DFT results

zinc-blende Si0.5Ge0.5 | PW91 | theoretical band gap Eg 0.62 eV; vs experimental value: Si0.5Ge0.5 (alloy, amorphous): optical gap = 1.45 eV (film, hydrogenated a-Si,Ge:H, about 50 at.% Ge, glow discharge, Tauc plot)
Mn2GaAl (Pmmm), spins alternating (100) planes | PBE | volume per atom 13.6 A^3/atom
hexagonal Fe2Ge | PET-OMat-S (machine-learned potential) | volume per atom 12.2 A^3/atom
Ti2CN (P4/mmm), uniaxially strained by +1% along [100] | PET-OMat-S (machine-learned potential) | volume per atom 9.9 A^3/atom
CoNi4Si10 (C2/m), -1% biaxial strain in the (001) plane | PBEsol | a-axis length 12.47 angstrom | b 3.764 angstrom | c-axis lattice parameter 9.290 angstrom | theoretical density 4.996 g cm⁻³ | mean nearest-neighbour (NN) spacing 2.299 angstrom | shortest Ni–X distance (X in the first shell) 2.302 angstrom
Pb2ZrGeO6 (Amm2), (100) biaxial strain, ε = -2.4% | PBE | elastic strain energy 4.897 meV per atom | average in-plane normal stress (+ tensile, − compressive) -2.476 GPa
MnCoPdNi (Pmm2), ε_biax = +4.5% in the (001) plane, all other strains zero | PBEsol | density of states within about 0.2 eV of the Fermi energy 0.838 states/eV per atom | average vF 2.861 10⁵ m/s | spin polarization P close to the Fermi level -55.18 % | largest on-site spin moment 3.523 μ_B | elastic strain energy 59.98 meV per atom | average in-plane normal stress (+ tensile, − compressive) 15.77 GPa
TiAl (titanium aluminide) (P4/nmm), uniaxially strained by -1.5% along [100] | rSCAN | volume per atom 16.2 A^3/atom
ordered InTe0.5Se0.5 (P-6m2) | r²SCAN+D3(BJ) | hole eff. mass (directional harmonic avg.) 0.145 m_e
SiO2 (silicon dioxide) (Pccn) | r2SCAN | volume per atom 13.6 A^3/atom; vs experimental value: SiO2 (P3221): volume = 12.58 Å³/atom (298 K, diffraction)
YGaAl2N4 (P-42m) | PET-OMAD-S (machine-learned potential) | lowest zone-centre optic mode frequency (negative when imaginary) 146.3 cm-1
SnSe, sheet, on the lattice of GeSe | PBEsol | mean nearest-neighbour (NN) spacing 2.721 angstrom | thickness between the outermost atoms 3.402 angstrom | mean bond length between the Sn site and its 5 nearest neighbours 2.870 angstrom